Cs2O6BrCl (space group Cm) by MACE-MPA-0 (machine-learned potential) => volume 22 A^3/atom
o-PSi, two-dimensional crystal, 1 monolayer by optB88-vdW => calculated smallest valence-to-conduction band gap at the same k-point 2.111 eV; vs lab value: bulk PSi (Cmc21): band gap = 1.71 eV
BaMg2Tl (space group No. 225), point defect Zn_{Tl}, substituted fraction x = 1/8 by r²SCAN => density of states within about 0.4 eV of the Fermi energy 0.375 states/eV per atom
(100)-oriented Al4GaSb5 surface (space group No. 44), film thickness 6.5 Å by PET-MAD-S 1.6 (machine-learned potential) => surface formation energy 0.7 J m⁻²
tetragonal WSi2 (space group I4/mmm), (001) surface, 7.8 Å film by GGA-PBE => density of states within about 0.2 eV of the Fermi energy 0.620 states/eV per atom
MgO (space group Fm-3m), N substituting for O, 1 in 16 by GGA-PBEsol => calculated largest spacing between adjacent energy levels near the Fermi level 3.929 eV, calculated highest occupied to lowest unoccupied eigenvalue gap 0.000 eV; vs lab value: undoped MgO (Fm-3m): band gap = 7.8 eV (direct)
(001)-oriented NbSi4W surface (space group No. 141), film thickness 16.0 Å by r²SCAN => density of states within about 0.2 eV of the Fermi energy 0.315 states/eV per atom
HfPtS2Te2 (space group Pm) by rev-vdW-DF2 => volume 25 A^3/atom
HfN4NbZr2 (space group No. 187), point defect O_{N} (next to 3 Nb and 3 Zr), substituted fraction x = 1/16 by GGA-PBE (remark: doubtful: it includes the strain energy of another functional's geometry) => energy of substitution -1.2 eV
defect chalcopyrite CdGa2S4 (space group I-4) by GGA-PBEsol => lattice parameter a 5.520 angstrom, unit-cell parameter c 10.27 angstrom; vs lab value: a = 5.577, c = 10.08 Å (defect chalcopyrite, 298 K)
Fe2Te3Se (space group Pm) by r²SCAN => volume 20 A^3/atom
1T-HfS2, two-dimensional crystal, 4L by LDA => CBM depth below vacuum 5.5 eV
AsGe, two-dimensional crystal by WC => CBM depth below vacuum 3.6 eV
Mn2AuAl (space group Pmmm), (110) surface, 6.7 Å film by GGA-PBEsol => net magnetization 1.7 μB/atom
TiVCo2Si2 (space group Pmn21), (100) surface, 7.2 Å film by GGA-PBEsol (remark: doubtful: it includes the strain energy of another functional's geometry) => surface formation energy 3.1 J m⁻²
NbS (space group No. 164), point defect C_{i}×, 36 atoms per supercell by GGA-PBEsol => density of states within about 0.4 eV of the Fermi energy 0.562 states/eV per atom